DFT results

r²SCAN+rVV10 predicts that NaSnP [P63mc] has a heat of formation of -0.39 eV per atom.
DFT-r2SCAN gives CdIn4Sn [Cmmm] a heat of formation of 0.05 eV per atom.
DFT-r2SCAN gives orthorhombic Mo5B6 [Cmmm, orthorhombic] a heat of formation of -0.46 eV per atom.
revTPSS gives cubic VFe3 [Fm-3m, cubic] a heat of formation of -0.14 eV per atom.
r²SCAN+rVV10 predicts that cubic SbBr4 [P-43m, cubic] has a heat of formation of -0.42 eV per atom.
In the lab, AlSb (F-43m) shows a formation enthalpy of -50.4 kJ/mol. DFT-HSE06 gives wurtzite aluminium antimonide a heat of formation of -0.28 eV per atom.
r²SCAN+rVV10 gives CsSbTe4 [C2/c] a heat of formation of -0.36 eV per atom.
DFT-r2SCAN predicts that orthorhombic Si2C (disilicon carbide) [Pna2_1, orthorhombic] has a heat of formation of 0.48 eV per atom.